hybrid DFT (HSE06) run on AlKH3 in R-3m, rhombohedral finished: calculated VBM–CBM gap = 4.1 eV
r2SCAN+U run on Ti2CoO4 in C2/m, monoclinic finished: calculated VBM–CBM gap = 0.8 eV
DFT-PBE run on K4As2O7 in P1, triclinic finished: calculated VBM–CBM gap = 3.4 eV
hybrid DFT (HSE06) run on PdK2C2 in P-3m1, trigonal finished: calculated VBM–CBM gap = 2.3 eV; vs lab value: optical gap 2.55 eV (at the absorption edge's inflection point, at an unstated temperature, by diffuse reflectance, on a powder)
DFT (r2SCAN) run on AlAu4 in I4/m, tetragonal finished: calculated VBM–CBM gap = 0.0 eV; vs lab value: AlAu4 (P213): band gap 0 eV (a metal, no gap)
hybrid DFT (HSE06) run on AgTmSe2 in P2_12_12_1, orthorhombic (remark: 4f levels left out) finished: calculated VBM–CBM gap = 2.0 eV
hybrid DFT (HSE06) run on α-yttrium sulfofluoride finished: calculated VBM–CBM gap = 2.2 eV
r2SCAN+U run on Cs3Co2O5 in P212121 finished: calculated VBM–CBM gap = 1.5 eV
hybrid DFT (HSE06) run on CsIrO2 in R-3m finished: calculated VBM–CBM gap = 3.0 eV
DFT (r2SCAN) run on GaTi4As in I422, tetragonal finished: calculated VBM–CBM gap = 0.0 eV
HSE06 with spin-orbit coupling run on AuRbCl2 in C2/m, monoclinic finished: calculated VBM–CBM gap = 4.2 eV
hybrid DFT (HSE06) run on KTbS2O8 in P-3m1, trigonal (remark: 4f levels left out) finished: calculated VBM–CBM gap = 7.1 eV
r2SCAN+rVV10 run on ReMn2CuH6 in Fm-3m finished: calculated VBM–CBM gap = 1.4 eV
hybrid DFT (HSE06) run on UThCs2Se6 in Fm-3m, cubic finished: calculated VBM–CBM gap = 1.1 eV
r2SCAN+D3 run on lizardite-1T (Mg3Si2O9H4) finished: calculated VBM–CBM gap = 5.1 eV
r2SCAN+U run on chromium sesquioxide in R32, rhombohedral finished: calculated VBM–CBM gap = 2.5 eV; vs lab value: Cr2O3 (R-3c): band gap 3.4 eV
hybrid DFT (HSE06) run on CsCuSnAs2 in I-4m2 finished: calculated VBM–CBM gap = 0.0 eV
hybrid DFT (HSE06) run on Sc2LiNaO4 in Pmma, orthorhombic finished: calculated VBM–CBM gap = 5.5 eV
HSEsol run on MgKP in P-43m, cubic finished: calculated VBM–CBM gap = 1.9 eV
DFT (r2SCAN) run on GdPt2 in Pnma finished: calculated VBM–CBM gap = 0.0 eV
hybrid DFT (HSE06) run on Nb2I6Cl in P-1, triclinic finished: calculated VBM–CBM gap = 0.6 eV
hybrid DFT (HSE06) run on CuBiSCl2 in Cmcm, orthorhombic finished: calculated VBM–CBM gap = 1.6 eV; vs lab value: band gap 1.25 eV (orthorhombic Cmcm, powder, UV-vis-NIR diffuse reflectance)
hybrid DFT (HSE06) run on CsTlCl2 in Imma finished: calculated VBM–CBM gap = 3.5 eV
DFT (r2SCAN) run on TaThN3 in Imma, orthorhombic finished: calculated VBM–CBM gap = 0.7 eV
hybrid DFT (HSE06) run on Y2RbAsS2 in P-3m1, trigonal finished: calculated VBM–CBM gap = 1.4 eV
hybrid DFT (HSE06) run on BaCu2Se2 in I4/mmm finished: calculated VBM–CBM gap = 1.3 eV; vs lab value: BaCu2Se2 (Pnma): band gap 1.63 eV (diffuse reflectance)
DFT (r2SCAN) run on Rh3RuFe4 in Im-3m, cubic finished: calculated VBM–CBM gap = 0.0 eV
PBE0 run on cubic barium difluoride in Fm-3m, cubic finished: calculated VBM–CBM gap = 9.5 eV; vs lab value: band gap 10.5 eV
DFT (r2SCAN) run on ThSe2O7 in P2_1/c, monoclinic, without spin polarization finished: calculated VBM–CBM gap = 4.6 eV
DFT (r2SCAN) run on double perovskite RuCoLa2O6 finished: calculated VBM–CBM gap = 0.4 eV
DFT (r2SCAN) run on CdNa2O2 in Cc, monoclinic finished: calculated VBM–CBM gap = 1.3 eV
HSE06+D3 run on Pt2SBr2 in I-4m2, tetragonal finished: calculated VBM–CBM gap = 2.0 eV